Compound & Symmetry & Case & Functional & Remark & Result & lab value \\
\hline
Be$_2$Cd$_2$ZnHgS$_6$ & Cm & sheared by +2.25% between the [100] and [010] axes & DD-r2SCANH & - & calculated minimum direct band gap 2.803 eV & - \\
Ba2TiPdO6 & Fm-3m & - & GGA-PBEsol & doubtful & ε(0) 68 & - \\
W$_2$MoS$_6$ & Cm & - & GFN1-xTB (tight binding) & doubtful: it relaxed to a cell whose proportions differ from the given one's by over 8%; without LO-TO splitting & highest Γ-point phonon frequency 436 cm⁻¹ & - \\
Al7P2As3Sb2 & R3m & - & HSE & - & m$_e$* 0.34 m_0 & - \\
CdBiAs & P3m1 & - & r2SCAN+SOC & - & D(E) averaged from about 0.4 eV below to about 0.4 eV above E$_F$ 0.421 states/eV per atom & - \\
1T-tantalum disulphide & - & -1.2% (0001) biaxial strain & LDA & - & average volume per atom 17 Å3/atom & unstrained TaS2 (Fmm2): volume = 35.06 Å³/atom (diffraction) \\
WTaC$_2$ & Pmm2 & - & GGA-PBEsol & - & wavenumber of the lowest-lying optical phonon at the Brillouin zone centre (negative if imaginary) 148.3 cm⁻¹ & - \\
TaCo$_2$B$_2$ & I4/mmm & -2.25% (110) biaxial strain & PBEsol+DMFT & - & largest screened d-shell local moment in the paramagnetic phase 0.103 μ_B; largest unscreened (instantaneous) d-shell local moment 1.409 μ_B; quasiparticle mass enhancement 1.189 & - \\